formula & symmetry & system & theory & remark & result & expt. \\
\hline
monoclinic CuAgIn2Te4 & Pm & - & PBEsol & - & volume per atom 31.2 Å³/atom & - \\
Ba2AuCu & - & (11-20) film, about 9 Å thick & LDA & - & electronic density of states near the Fermi level (within about 0.2 eV) 0.702 states/eV per atom & - \\
tetragonal Co2AuTe4 & I41/amd & Al at the Co position (Al_{Co}), 1 of 8 replaced & r2SCAN & - & electronic density of states near the Fermi level (within about 0.4 eV) 0.397 states/eV per atom & - \\
orthorhombic HfTi2Ru2NiGa2Al & Amm2 & - & r2SCAN & - & spectral reflectance at 589 nm 55.96 %; 589 nm refractive index 3.897; Im(ñ) at 589 nm 3.379; 193 nm refractive index 1.343; Im(ñ) at 193 nm 2.168 & - \\
monoclinic Y3Pt2Ga4 (110) & C2/m & slab thickness = 7.9 Å & PBEsol & - & electronic density of states near the Fermi level (within about 0.2 eV) 0.652 states/eV per atom & - \\
tetragonal FeRh2Al3 & P4/mmm & neutral Fe antisite on the Rh site (Fe_{Rh}), 24-atom supercell, elemental reference states & r2SCAN & doubtful & E_form 1.99 eV & - \\
TiMoS2Te2 & P-6m2 & neutral Te-on-Ti antisite, 24-atom cell & r²SCAN+rVV10 & - & electronic density of states near the Fermi level (within about 0.4 eV) 0.464 states/eV per atom; total magnetization of the cell 0.000 Bohr magnetons; largest on-site spin moment 0.000 Bohr magnetons & - \\
orthorhombic AuAg2 & Fddd & Cu at the Au position (Cu_{Au}), 1 of 8 replaced & TM & - & electronic density of states near the Fermi level (within about 0.4 eV) 0.292 states/eV per atom & - \\
tetragonal tristrontium silicate & P4/ncc & Rb at the Sr position (Rb_{Sr}) (6-fold site), 1 of 12 replaced & r2SCAN & - & largest on-site spin moment 0.364 Bohr magnetons & - \\
tetragonal MoNi2Si2 (100) & P4/mbm & slab thickness = 13.4 Å & HSE06 & - & electronic density of states near the Fermi level (within about 0.2 eV) 0.305 states/eV per atom & - \\
monoclinic Sc6SiS5 & C2/m & - & PBEsol & - & K0 102 GPa & - \\
trigonal Sn2Pt3S2Se8 & P3m1 & Te at the S position (Te_{S}) (next to 3 Pt), 1 of 6 replaced & optB88-vdW & - & electronic density of states near the Fermi level (within about 0.4 eV) 0.148 states/eV per atom & - \\
monoclinic ZrTaSn2S8 & P2/m & neutral S vacancy (V_{S}) (site 1 of 4), 24 atoms per supercell & r²SCAN+D3(BJ) & - & electronic density of states near the Fermi level (within about 0.4 eV) 0.243 states/eV per atom & - \\
trigonal ordered SnTe0.25S1.75 & P3m1 & sheet, 2-layer & SCAN+rVV10 & - & cleavage energy 0.26 J/m^2 & - \\
monoclinic Ba4SrCaO6 & C2/m & - & MACE-MPA-0 (machine-learned potential) & - & GH 40.07 GPa; aggregate Young's modulus Y (VRH) 101.0 GPa; max. Γ phonon freq. (computed cell) 379.5 cm⁻¹; alloy formation enthalpy from the C2/m parent compounds Sr5CaO6 and Ba5CaO6 13.28 meV/atom; Poisson's ratio (Hill) 0.261; polycrystalline longitudinal sound velocity 4.787 km s⁻¹ & - \\
trigonal La3Bi2Te (11-20) & P-3m1 & slab thickness = 9.2 Å & PBEsol & - & E_vac − EF 3.31 eV & - \\
orthorhombic neptunium & - & - & r2SCAN & - & volume per atom 18.2 Å³/atom & volume = 19.22 Å³/atom (diffraction) \\
AgNiPd3Sn & R3m & - & PET-OMat-S (machine-learned potential) & - & volume per atom 16.6 Å³/atom & - \\
orthorhombic Ca5AuSi2 & Fmmm & Al at the Si position (Al_{Si}), 1 of 8 replaced & HSE03 & - & electronic density of states near the Fermi level (within about 0.4 eV) 0.505 states/eV per atom & - \\
monoclinic Y4CoAg (010) & C2/c & slab thickness = 12.1 Å & HSE06 & doubtful: it includes the strain energy of another functional's geometry & surface energy per unit area 0.82 J/m^2 & - \\
tetragonal Zr2AuZn (110) & P4/mmm & slab thickness = 8.7 Å & rev-vdW-DF2 & - & electronic density of states near the Fermi level (within about 0.2 eV) 1.200 states/eV per atom & - \\
tetragonal Hg2SiTe4 & I-42m & - & HSE06 & - & E_form -0.21 eV per atom & - \\
Rb2Sb2Al2O7 & P-3m1 & (10-10) surface, 14.8 Å film & PBEsol+D3(BJ) & - & valence band maximum below the vacuum level 3.79 eV & - \\
RhAl3 & P63/mmc & (0001) surface, 11.6 Å film & r²SCAN+rVV10 & doubtful: it includes the strain energy of another functional's geometry & surface energy per unit area 1.71 J/m^2 & - \\